1. Ca3BN3 [P4/mmm, #123]: hybrid DFT (HSE06) computed smallest valence-to-conduction band gap at the same k-point 1.432 eV
2. ordered AlP0.8Sb0.2 [R3m, #160]: DFT (r2SCAN) computed E_gap 0.27 eV
3. ScPt2Al [P63/mmc, #194], in the ScPt2Sn lattice: TM electronic DOS in a window of about ±0.2 eV centered on the Fermi energy 0.651 states/eV per atom
4. Ca2AuO2Br [R-3m, #166]: BLYP (remark: without LO-TO splitting) ω_max(Γ) 540 cm^-1
5. ordered Mg0.25Cd0.25Zn0.5Se [I-42m, #121]: r²SCAN+D3(BJ)-ATM formation energy -0.95 eV/atom
6. Sc3GeTe2 [P-3m1, #164]: PET-OMAD-S (machine-learned potential) (remark: without LO-TO splitting) ω_max(Γ) 247 cm^-1
7. NaTlFe2Se4 [C2, #5], in the NaTlFe2S4 lattice: mTASK magnetic moment 0.00 μB/atom
8. CdIrF6 [R-3]: HISS volume per atom 15.3 Å³/atom
9. BaAgAuF6 [C2, #5]: r²SCAN+D3(BJ) formation energy -2.17 eV/atom
10. Ba4Cl3FAt4 [I-42m, #121]: r²SCAN+D3(BJ) wavenumber of the lowest-lying optical phonon at the Brillouin zone centre (negative if imaginary) 24.10 cm^-1
11. CaCdH2O2F2 [Pm, #6]: DFT-PBEsol static εr 7.8
12. Y2RuPdZn [Imm2]: PET-OMat-S (machine-learned potential) G_Hill 29.27 GPa, Young's modulus E in the Hill approximation 79.68 GPa, ν (Hill average) 0.361, speed of sound (longitudinal, polycrystalline) 4.287 km/s, polycrystalline shear wave velocity 1.998 km/s, Debye temperature from elastic constants 245.1 K
13. ordered Ge0.5Si0.5O2 [Cmmm, #65]: r²SCAN+rVV10 formation energy -2.44 eV/atom
14. TiRuPdPt [Pmmm]: MACE-MPA-0 (machine-learned potential) volume per atom 14.9 Å³/atom
15. WNbS4 [P-6m2, #187]: r²SCAN+D3(BJ) (remark: without LO-TO splitting) ω_max(Γ) 423 cm^-1
16. ordered Ga0.8Al0.2P0.4As0.6 [R3m, #160], (0001) plane strained biaxially by -3%: DFT-PBEsol (remark: without LO-TO splitting) ω_max(Γ) 443 cm^-1
17. SnSeS [P2/m, #10]: DD-r²SCANH computed E_gap 1.51 eV; vs experiment: SnSeS (alloy, P-3m1): band gap = 1.59 eV (nanostructure, diffuse reflectance)
18. Cs2H4AsP [Imm2, #44]: r²SCAN+D3(BJ) hole effective mass (harmonic mean over directions) 0.632 m_e, max. Γ phonon freq. (computed cell) 2300 cm^-1, alloy formation enthalpy from the Amm2 parent compounds CsH2As and CsH2P 0.962 meV per atom
19. Al3InS6 [Cm], +2% biaxial strain in the (001) plane: DFT-PBEsol volume per atom 25.9 Å³/atom
20. ordered W0.5Mo0.5Rh [I4/mmm, #139]: DFT-PBEsol volume per atom 14.3 Å³/atom
21. Ga7P2As4Sb [R3m]: PET-OMAD-S (machine-learned potential) G_Hill 35.91 GPa, Young's modulus E in the Hill approximation 90.85 GPa, elastic tensor component C11 118.0 GPa, elastic tensor component C12 40.92 GPa, elastic tensor component C13 32.98 GPa, elastic tensor component C33 130.3 GPa
22. Ba2ZnSeO6 [Fm-3m], +1.2% biaxial strain in the (001) plane: vdW-DF3-opt1 strain energy 1.041 meV per atom, half-trace of the in-plane stress tensor (compression negative) 1.169 GPa
23. Sc2Ta3TiFe6 [I4mm, #107]: DFT-PBEsol magnetic moment 0.08 μB/atom
24. Ge2Sn2Si3C [Amm2, #38]: GFN1-xTB (tight binding) max. Γ phonon freq. (computed cell) 502.6 cm^-1
25. ordered CuIn0.5Ga0.5S2 [I-4, #82]: MACE-MPA-0 (machine-learned potential) (remark: without LO-TO splitting) ω_max(Γ) 322 cm^-1
26. ordered Fe5Si0.5Ge0.5 [C2/m, #12]: SevenNet-l3i5 (machine-learned potential) compression modulus 182 GPa
27. Pt2B [P63/mmc, #194], (0001) plane strained biaxially by +2.25%: DFT-PBEsol (remark: doubtful) strain energy 13.48 meV per atom
28. Zn3PI3 [Pm, #6]: DFT (LDA) hole effective mass (harmonic mean over directions) 0.692 m_e
29. ordered Cs0.25Rb0.75Cl2 [Cm, #8]: DFT-PBEsol compression modulus 13 GPa
30. ordered In0.6Ga0.4P [R3m, #160]: HISS computed smallest valence-to-conduction band gap at the same k-point 1.775 eV
31. ordered BeSnP1.5As0.5 [C2, #5]: DFT (r2SCAN) me* 0.33 m_e
32. HfW2C2 [R-3m, #166]: DFT (r2SCAN) volume per atom 12.3 Å³/atom